At the PBE+U level, Ba₂Sr₂V₂O₉ (P6₃/m) shows a largest atomic spin magnetic moment of 0.000 μ_B.
According to PBEsol+U, KCoO₂ (I4̄) ((001) biaxial strain, ε∥ = +1.5%, ε⊥ = 0) has a largest atomic spin magnetic moment of 2.808 μ_B.
According to PBE+D3(BJ), nickel hexathiohypodiphosphate (C2/m) (+1% equibiaxial strain in (001)) has a largest atomic spin magnetic moment of 1.090 μ_B, a strain energy of 1.792 meV atom⁻¹ and an average in-plane stress (tensile positive) of 1.765 GPa. In the lab, unstrained NiPS3 (monoclinic layered honeycomb, C2/m) shows an ordered moment of 1.05 μB (for Ni, quoted from earlier experiment).
According to DFT (PBE), HfTi₄Fe₂₄ (I4̄3m) has a largest atomic spin magnetic moment of 2.270 μ_B.
According to DFT (PBE), CdMnTe₂ (Cm) has a largest atomic spin magnetic moment of 4.025 μ_B.
According to DFT (PBEsol), Ca2ZrRuO6 (P4/mmm) (remark: not the ground state; doubtful) has a largest atomic spin magnetic moment of 0.368 μ_B.
According to DFT (PBE), Cr₉GaGeSi (Pmm2) has a largest atomic spin magnetic moment of 0.000 μ_B.
According to HSE06 hybrid DFT, a sheet of TiPO3 has a largest atomic spin magnetic moment of 0.720 μ_B.